Simulation summary

When a (110)-oriented zinc blende gallium phosphide surface (film 15.6 angstroms in thickness) is calculated with r2SCAN+rVV10, the ionization potential (IP) is 5.6 eV. Experiment gives it an ionisation energy of 5.95 eV ((110) face).

We ran PBEsol on ilmenite-type lithium niobate (space group R-3) and found that its a-axis length is 5.195 Å, its c is 14.17 Å, its mass per unit volume is 4.447 g/cm3, its mean distance to the closest neighbouring atom is 1.937 Å and its separation of the closest pair of atoms is 1.887 Å. Measurements on it find a = 5.212, c = 14.356 Å (diffraction). Measurements on LiNbO3 (trigonal 3m, R3c) find a density of 4.64 g/cm³ (single crystal).

When a (100)-oriented β-NaFeO2-type zinc germanium nitride surface (film 13.5 angstroms in thickness) is calculated with LDA, the ionization potential (IP) is 5.7 eV.

We ran r2SCAN on Sc2AlInSi4O14 (space group C2) and found that its mass per unit volume is 3.848 g/cm3, its mean distance to the closest neighbouring atom is 1.702 Å, its a-axis length is 10.09 Å, its unit-cell parameter b is 8.358 Å, its c is 6.466 Å and its β (conventional cell) is 116.0 deg.